Calculated properties

Crystal  Space group  Case  Functional  Result  measured
lanthanum copper oxyselenide  P4/nmm  under biaxial strain of -1% in the (110) plane  DFT-PBEsol  lattice constant a 4.013 Å; lattice constant c 8.556 Å; density 7.168 g/cm³; mean distance to the nearest neighbour 2.414 Å; shortest distance from Se to its first shell of neighbours 2.476 Å; longest distance from Se to its first shell of neighbours 2.476 Å  unstrained LaCuOSe (P4/nmm): a = 4.067, c = 8.797 Å (diffraction)
BaSrIrO4  I4mm  -  DFT-PBEsol  lattice constant a 3.951 Å; lattice constant c 12.96 Å; density 7.897 g/cm³; mean distance to the nearest neighbour 2.162 Å; shortest distance from Ba to its first shell of neighbours 2.532 Å; longest distance from Ba to its first shell of neighbours 2.853 Å  -